Within r2SCAN, the (110) face of ZrScP2 (space group P4/mmm) (5.2 Å film) is found to have an average nearest-neighbor distance ⟨d_NN⟩ of 2.614 Å, a slab thickness d between the centres of the outermost atoms of 2.925 Å and a minimum atomic pair distance r_min of 2.593 Å.

Ga substituting for Zn (site 3 of 3) in SrZn11 (space group I41/amd) (1 in 22) was studied in r2SCAN, where its density of states within about 0.4 eV of the Fermi energy equals 0.200 states/eV per atom.

Within LAK, a neutral In vacancy defect (site 1 of 2) in Al3Ga2In2P7 (space group R3m) (42-atom cell) (remark: doubtful: the moment doesn't fit the electron count, so bands are partly filled on this k-mesh) is found to have a total spin magnetic moment of the cell of 1.214 Bohr magnetons and a largest atomic spin magnetic moment of 0.383 Bohr magnetons.

InAlP2 (space group Pm) was studied in r2SCAN, where its calculated widest band gap in the vicinity of the Fermi level equals 1.867 eV and its calculated HOMO-LUMO gap equals 1.867 eV. Experiment gives Al0.5In0.5P (alloy, F-43m) a smallest direct gap of 2.69 eV (film, 5 K).

Within PET-OMat-S (machine-learned potential), Ni2C (space group I4/mcm) is found to have a cell volume per atom of 8.7 Å^3/atom.

A (001) surface slab of Nb2HfGe (about 8 Å thick (on the ordered crystal's own axes), with Ta for the outermost Nb) was studied in HSE12s, where its calculated energy gap equals 0.00 eV.

Within TM, PuGa2 (space group Fd-3m) (remark: doubtful: it includes the strain energy of another functional's geometry) is found to have an E_f of -0.64 eV per atom. Measurements on PuGa2 (P6/mmm) find a formation enthalpy of -189.9 kJ/mol (solution calorimetry).

GaZn2Y9 (space group Cmmm) was studied in HSE06, where its E_f equals -0.24 eV per atom.

Ni4CaSi2 (space group I4/mcm) was studied in PBEsol, where its E_f equals -0.58 eV per atom.

Within rVV10, a neutral native Ni interstitial in Ni3RhSe8 (space group P-3m1) (36-atom cell) is found to have a density of states within about 0.4 eV of the Fermi energy of 0.508 states/eV per atom.

Within PBEsol, neutral antisite Ge on the Ti sublattice (8-fold site) in ordered Zr2.5Ti2.5Ge3 (space group Amm2) (32-atom cell, from the pure elements) is found to have an E_f of 1.91 eV.

Within r2SCAN, Zn substituting for Al (next to 6 Al, 3 Cu and 3 Ti) in Ti2CuAl (space group P3m1) (1 in 8) is found to have an a of 2.835 Å, a cell length c of 17.69 Å, a mean distance between the dopant and its 12 nearest neighbours of 2.771 Å and an atomic volume change ΔΩ/Ω_0 of -0.224 %.

Within r2SCAN, Ti substituting for Y in A-type Y2O3 (space group P-3m1) (1 in 18) (remark: doubtful: the run may have ended in a false, metastable or unconverged electronic or spin state) is found to have a substitution energy of 2.77 eV.

A neutral Au vacancy defect in Bi2AuPt (space group R-3m) (28-atom cell, from the pure elements) was studied in PBEsol, where its E_f equals -0.03 eV.

Within r2SCAN+D3(BJ), SnHfS2Se2 (space group P2/m) is found to have a density of states within about 0.4 eV of the Fermi energy of 0.168 states/eV per atom.

Within HISS, neutral antisite Ag on the S sublattice (next to 1 Ag, 2 Cr and 1 Ta) in TaCr3Ag2S8 (space group R-3m) (28-atom cell) is found to have a total spin magnetic moment of the cell of 17 Bohr magnetons and a largest atomic spin magnetic moment of 3.008 Bohr magnetons.